DFT results

* rhombohedral PbSnSb2 (space group R3m, #160): PBE+D3(BJ) energy of formation 0.18 eV per atom
* Hf2ZrSe6 (space group P-31m), at 3 GPa: PBE+D3(BJ) change in volume -6.707 %
* ZnWO4, ultrathin sheet, in-plane strain: +1%, biaxial: PBEsol mean distance to the nearest neighbour 1.858 Å, height between the outermost atoms 4.376 Å, shortest distance from Zn to its first shell of neighbours 1.962 Å, longest distance from Zn to its first shell of neighbours 1.992 Å
* orthorhombic AuScZr2O6 (space group Pmm2, #25): PBEsol lattice constant a 3.994 Å, lattice constant b 8.644 Å, lattice constant c 4.068 Å, density 6.153 g/cm³, mean distance to the nearest neighbour 2.012 Å
* orthorhombic CaTaNb2O6 (space group Amm2, #38), -3% (100) biaxial strain: CHGNet 0.3.0 (machine-learned potential) volume 11.8 Å³ per atom
* monoclinic Mg2GeSiN4 (space group Pc, #7), at a pressure of 5 GPa: r2SCAN computed band gap 4.29 eV
* orthorhombic ScNbMo2Fe2 (space group Imm2, #44), +1% [010] uniaxial strain: PBE volume 15.5 Å³ per atom
* β-quartz SiO2: HSE06@PBE computed band gap 7.28 eV [experiment: SiO2 (amorphous, fused silica): band gap = 9.0 eV (298 K)]
* monoclinic Ta2O5 (space group Cm, #8), under +2.25% shear between [001] and [010]: HSE06@PBE computed smallest direct gap 5.124 eV [experiment: unstrained Ta2O5 (Amm2): band gap = 4.0 eV (powder, diffuse reflectance)]
* TaMo3S4Se4 (space group P3m1), +1% biaxial strain in the (0001) plane: GFN1-xTB (tight binding) (remark: doubtful: it relaxed to a cell whose proportions differ from the given one's by over 8%) volume 19.0 Å³ per atom
* MnFeAlSb (space group P21): SevenNet-0 (machine-learned potential) (remark: without LO-TO splitting) top optical phonon 364 cm⁻¹
* monoclinic Mg5SnO6 (space group Cm, #8): LDA (remark: doubtful: it includes the strain energy of another functional's geometry) energy of formation -2.62 eV per atom
* hexagonal ZrCo6Ge6 (space group P6/mmm, #191): PBE lattice constant a 5.066 Å, lattice constant c 7.773 Å, density 8.465 g/cm³, mean distance to the nearest neighbour 2.456 Å, shortest distance from Co to its first shell of neighbours 2.431 Å, longest distance from Co to its first shell of neighbours 2.628 Å [experiment: a = 5.061, c = 7.808 Å (single crystal, X-ray diffraction), density = 8.45 g/cm³]
* cubic Sr2ZrTiO6 (space group Fm-3m, #225): PBEsol transverse speed of sound in a polycrystal 4.359 km/s, elastic Debye temperature 614.8 K
* cubic LuAu (space group Pm-3m, #221), fixed MgAu cell: PBE density of states within about 0.2 eV of the Fermi level 0.500 states/eV per atom, mean Fermi velocity 7.116 10⁵ m/s
* orthorhombic PtAgCu (space group Imm2, #44), at a pressure of 3 GPa: PBEsol density of states within about 0.2 eV of the Fermi level 0.388 states/eV per atom, mean Fermi velocity 7.009 10⁵ m/s
* tetragonal Ag2PbPAs (space group P4mm, #99): PBEsol energy of formation 0.24 eV per atom
* cubic Fe (space group Fm-3m, #225): PET-OMat-S (machine-learned potential) shear modulus (Hill average) 99.62 GPa, Young's modulus (Hill average) 228.1 GPa, elastic constant C11 166.8 GPa, elastic constant C12 77.25 GPa, elastic constant C44 168.7 GPa, Poisson's ratio (Hill average) 0.145 [experiment: Fe (Im-3m): shear modulus = 82 GPa (polycrystal, electrolytic), Poisson's ratio = 0.293 (293 K); Fe (bcc, Im-3m): Young's modulus = 200 GPa (average)]
* rhombohedral AsAlNSb (space group R3m, #160): RPBE+D3 computed band gap 0.00 eV
* monoclinic WMo3N4 (space group C2/m, #12), +0.75% (001) biaxial strain: PBE density of states within about 0.2 eV of the Fermi level 0.476 states/eV per atom, energy relative to the unstrained cell 2.622 meV/atom, mean in-plane stress, positive in tension 5.478 GPa
* Ti3Fe5 (space group Im-3m), -1% biaxial strain in the (001) plane: SevenNet-0 (machine-learned potential) energy relative to the unstrained cell 1.777 meV/atom, mean in-plane stress, positive in tension -2.245 GPa
* TiMoSi2 (space group Pmm2), -1.5% biaxial strain in the (001) plane: r2SCAN density of states within about 0.2 eV of the Fermi level 0.430 states/eV per atom, mean Fermi velocity 5.387 10⁵ m/s, energy relative to the unstrained cell 6.746 meV/atom, mean in-plane stress, positive in tension -4.563 GPa
* tetragonal Ba2TiSnO6 (space group P4/mmm, #123), (100) biaxial strain, ε∥ = -2.4%, ε⊥ = 0: PBEsol (remark: doubtful) hole mass (harmonic mean over directions) 1.047 m_e
* cubic Ba2TiRuO6 (space group Fm-3m, #225): SevenNet-0 (machine-learned potential) lowest optical phonon at the zone centre (negative if imaginary) 111.2 cm⁻¹
* rhombohedral BiAlO3 (space group R3c): HSE06 computed smallest direct gap 4.013 eV
* cubic CdV2Se4 (space group Fd-3m, #227): MACE-MPA-0 (machine-learned potential) shear modulus (Hill average) 19.40 GPa, Young's modulus (Hill average) 53.10 GPa, elastic constant C11 87.34 GPa, elastic constant C12 57.25 GPa, elastic constant C44 23.00 GPa, Poisson's ratio (Hill average) 0.368
* TaNb3Se8 (space group P2/m): optB88-vdW density of states within about 0.4 eV of the Fermi level 0.656 states/eV per atom
* GdScFe4 (space group F-43m): PBE (remark: not the ground state) net moment 2.10 μB per atom
* GeSb2Se2Te2 (space group R-3m), at 2 GPa: PBE volume 26.9 Å³ per atom
* rock-salt NaBr (space group Fm-3m), -0.75% biaxial strain in the (111) plane: GW (G₀W₀@PBE) computed smallest direct gap 6.493 eV [experiment: unstrained NaBr (Fm-3m): band gap = 7.7 eV (single crystal)]
* monoclinic Ti8Si5Ge3 (space group Cm, #8): PBE shortest distance from Ti to its first shell of neighbours 2.511 Å, longest distance from Ti to its first shell of neighbours 3.303 Å
* rhombohedral VTaCSi (space group R3m, #160): MACE-MPA-0 (machine-learned potential) lowest optical phonon at the zone centre (negative if imaginary) 100.4 cm⁻¹